Within MS2, SrHf<sub>7</sub> [Pmm2] (under biaxial strain of +2.25% in the (001) plane) is found to have an average DOS within approximately ±0.2 eV of the Fermi level of 0.853 states/eV per atom.
Within LDA, AuSbSe<sub>2</sub> [P4mm] (remark: doubtful) is found to have an average DOS within approximately ±0.2 eV of the Fermi level of 0.276 states/eV per atom.
Within optB88-vdW, ordered PtGe<sub>0.5</sub>Si<sub>0.5</sub> [P2<sub>1</sub>/m] (lattice fixed to that of Ni<sub>2</sub>GeSi) is found to have an average DOS within approximately ±0.2 eV of the Fermi level of 0.213 states/eV per atom.
GeMoCSn [R3m] was studied in vdW-DF-cx, where its average DOS within approximately ±0.2 eV of the Fermi level equals 0.884 states/eV per atom and its average v<sub>F</sub> equals 3.846 10⁵ m/s.
CuZn<sub>4</sub>As<sub>3</sub> [P-6m2] was studied in PBEsol, where its average DOS within approximately ±0.2 eV of the Fermi level equals 0.283 states/eV per atom.
ordered SnSi<sub>1.5</sub>Ge<sub>1.5</sub>C [R3m] (under biaxial strain of -2.4% in the (0001) plane) was studied in PBEsol, where its average DOS within approximately ±0.2 eV of the Fermi level equals 0.247 states/eV per atom, its strain energy equals 9.668 meV atom⁻¹ and its mean in-plane normal stress in the tension-positive convention equals -2.815 GPa.
ordered Ga<sub>0.75</sub>Al<sub>0.25</sub> [P4/mmm] was studied in PBEsol, where its average DOS within approximately ±0.2 eV of the Fermi level equals 0.375 states/eV per atom.
TiCoNiSi6 [P3m1] (+2% uniaxial strain along [1-100]) was studied in AM05 (remark: doubtful: the average over energy may be far from the value at the Fermi level itself, and can even change the other way), where its average DOS within approximately ±0.2 eV of the Fermi level equals 0.256 states/eV per atom.
Within PBEsol, Fe<sub>2</sub>CoNi [P-6m2] is found to have an average DOS within approximately ±0.2 eV of the Fermi level of 1.438 states/eV per atom, an average v<sub>F</sub> of 2.177 10⁵ m/s, a spin polarisation in the vicinity of the Fermi level of -6.04 % and a largest single-site spin moment (m<sub>max</sub>) of 2.039 μ_B.
Within LDA, γ-TiAl is found to have an average DOS within approximately ±0.2 eV of the Fermi level of 0.920 states/eV per atom and an average v<sub>F</sub> of 3.632 10⁵ m/s.
ordered Zr<sub>0.5</sub>Hf<sub>0.5</sub>N [P-6m2] was studied in PBE, where its average DOS within approximately ±0.2 eV of the Fermi level equals 0.269 states/eV per atom, its isotropic shear modulus μ (Hill approximation) equals 150.9 GPa, its Young's modulus E in the Hill approximation equals 378.0 GPa, its elastic stiffness constant C<sub>11</sub> equals 495.8 GPa, its elastic stiffness constant C<sub>12</sub> equals 144.6 GPa and its elastic stiffness constant C<sub>13</sub> equals 121.1 GPa.
Ag<sub>7</sub>In<sub>3</sub> [P3m1] (under biaxial strain of -2.25% in the (0001) plane) was studied in PBE+D3(BJ), where its average DOS within approximately ±0.2 eV of the Fermi level equals 0.319 states/eV per atom and its mean in-plane normal stress in the tension-positive convention equals -3.744 GPa.
Within PBEsol, VTiCN [P4/mmm] (+1% uniaxial strain along [001]) is found to have an average DOS within approximately ±0.2 eV of the Fermi level of 0.538 states/eV per atom, an average v<sub>F</sub> of 4.884 10⁵ m/s and a uniaxial stress (tension positive) of 5.835 GPa.
Within r2SCAN, CoAl<sub>3</sub> [P4/mmm] is found to have an average DOS within approximately ±0.2 eV of the Fermi level of 0.404 states/eV per atom.
Within PBE+D3(BJ), Pt3Se4S2 [R3] (+2% biaxial strain in the (0001) plane) (remark: doubtful) is found to have an average DOS within approximately ±0.2 eV of the Fermi level of 0.182 states/eV per atom.
Within PBEsol, Co [Fm-3m] is found to have an average DOS within approximately ±0.2 eV of the Fermi level of 1.125 states/eV per atom, an average v<sub>F</sub> of 3.856 10⁵ m/s, a spin polarisation in the vicinity of the Fermi level of -73.22 %, an isotropic shear modulus μ (Hill approximation) of 117.7 GPa, a Young's modulus E in the Hill approximation of 303.3 GPa and an elastic stiffness constant C<sub>11</sub> of 333.0 GPa. In the lab, it shows a Young's modulus of 199.7 GPa (β (fcc), 298 K) and a C11 of 225 GPa (298 K). In the lab, Co (ε, hexagonal, P63/mmc) shows a shear modulus of 76 GPa.